Calculated properties

WGaSe₃ in P3, no. 143 | r2SCAN+rVV10 | volume: 23.0 Å³ per atom
ZnV₃B₈ in P6/mmm, no. 191 | r2SCAN | volume: 8.2 Å³ per atom
Be₃ZnSe₄ in P-43m, no. 215 | r2SCAN | density: 4.57 g/cm³ | energy above competing phases: 25 meV/atom | cohesive energy: 3.76 eV/atom
2H-AlP, carriers: holes | PBEsol, with HSE06's band energies | acoustic phonons' share of the holes' resistance, to the nearest 5%: 20 % | holes' density-of-states mass on HSE06's bands: 0.97 mₑ
MgCu₂SiTe₄ in I-42m, no. 121, temperature: 600, bands: hse06, carriers: electrons, doping: 19 | strained cells' stresses (r2SCAN+rVV10) | longitudinal modulus, as AMSET was given it: 85 GPa
Pt₃RhW₂ in C2, no. 5 | the Boltzmann equation for a metal (on r2SCAN's electron-phonon coupling, with PBEsol's spin-orbit correction) | mean free path of electrons at 300 K in r2SCAN, with any correction for spin-orbit coupling: 8.4 nm | phonon-limited resistivity at 300 K in r2SCAN, with any correction for spin-orbit coupling: 13.42 μΩ cm | resistivity at 300 K of a square wire 8 nm wide: 17.8 μΩ cm | Drude lifetime of the electrons at 300 K in r2SCAN, with any correction for spin-orbit coupling: 10.8 fs | ratio of the highest to the lowest resistivity by direction in r2SCAN, with any correction for spin-orbit coupling: 4.56 | phonon-limited resistivity at 300 K along the best direction in r2SCAN, with any correction for spin-orbit coupling: 7.58 μΩ cm
FeCrO3 in Pna21 | HSE06 (remark: without scattering by spins) | lattice thermal conductivity along a at 300 K by the Boltzmann equation in HSE06: 13.11 W/(m K) | lattice thermal conductivity along b at 300 K by the Boltzmann equation in HSE06: 11.03 W/(m K) | lattice thermal conductivity along c at 300 K by the Boltzmann equation in HSE06: 7.21 W/(m K) | mean lattice thermal conductivity with one isotope of each element at 300 K by the Boltzmann equation in HSE06: 10.56 W/(m K) | lattice thermal conductivity in its best direction at 300 K by the Boltzmann equation in HSE06: 13.11 W/(m K)
Cr₄YLa₃O₁₆ in P1, no. 1 | r2SCAN+U | volume: 14.5 Å³ per atom
Bi₃Po₂Te₂ in R-3m, no. 166 | r2SCAN | phonon-limited resistivity at 300 K along the best direction in r2SCAN: 61.70 μΩ cm | ratio of the highest to the lowest resistivity by direction in r2SCAN: 1.93 | phonon-limited resistivity at 77 K by Ziman's formula in r2SCAN: 17.31 μΩ cm | rise of the phonon-limited resistivity with temperature at 300 K in r2SCAN: 0.338 % per K | Drude lifetime of the electrons at 300 K in r2SCAN: 4.1 fs | plasma energy in r2SCAN: 4.01 eV
CuAu2TaTe4 in P31 | r2SCAN | bulk modulus: 31 GPa
TiTa3 in Fm-3m | r2SCAN | energy of formation: 0.06 eV per atom
CuRhO2 in Pmna | r2SCAN+U | volume: 11.5 Å³ per atom [observed: CuRhO2 (R-3m): volume = 11.71 Å³/atom (diffraction)]